Computed values

With r2SCAN, we obtain for Ca2FeN2 [No. 139] an average volume per atom of 15.7 Å³/atom.

Experiment gives Tm2O2S (P-3m1) a volume of 15.90 Å³/atom (diffraction). With PBE, we obtain for Tm2O2S [No. 164] an average volume per atom of 15.8 Å³/atom.

Calculations on Na2NiP [No. 129] with r2SCAN yield an average volume per atom of 21.5 Å³/atom.

With r2SCAN+U, we obtain for CaFe2F6 [Fddd] an average volume per atom of 13.6 Å³/atom.

With HSEsol, we obtain for Ba2Al6S11 [No. 1] an average volume per atom of 22.4 Å³/atom.

Calculations on Ti2Cl5 [No. 8] with r2SCAN+U+rVV10 yield an average volume per atom of 23.4 Å³/atom.

Calculations on V4Al [No. 166] with r2SCAN yield an average volume per atom of 14.1 Å³/atom.

With PBE, we obtain for Hf4Co7Ge6 [Im-3m] an average volume per atom of 14.2 Å³/atom.